Simulation summary

## ZrRhAu (space group I4mm), (110) surface, 12.1 Å film
WC results
electronic density of states near the Fermi level (within about 0.2 eV): 0.614 states/eV per atom

## HfSn3O8 (space group Immm), neutral H interstitial, supercell size: 24 atoms, reference: pure elements
LDA results
remark: doubtful: it includes the strain energy of another functional's geometry
formation enthalpy: 0.72 eV

## AlB2-type MnB2
rVV10 results
electronic density of states near the Fermi level (within about 0.4 eV): 0.280 states/eV per atom
max. atomic spin moment ms: 2.332 μB
lab value: ordered moment = 2.6 μB (for Mn, by neutron diffraction)

## La2CuAl3 (space group P6_3/mmc), neutral Cu-site vacancy, supercell size: 36 atoms, reference: pure elements
SG4 results
remark: doubtful: it includes the strain energy of another functional's geometry
formation enthalpy: 1.70 eV

## Ti4CrPd3 (space group P4/mmm)
GAM results
remark: doubtful: it includes the strain energy of another functional's geometry
enthalpy of formation: -0.23 eV atom⁻¹

## Sc2Ag3Ga2 (space group Cmmm)
HSE06 results
calculated band gap: 0.00 eV

## In5NP3As (space group Cm), (010) facet, film 6.1 angstroms in thickness
PBEsol results
ionization potential (IP): 5.13 eV

## Nb2W5C7 (space group P-6m2), B incorporated on the C sublattice (site 2 of 4), 14.3% B substitution
HSE06 results
electronic density of states near the Fermi level (within about 0.4 eV): 0.316 states/eV per atom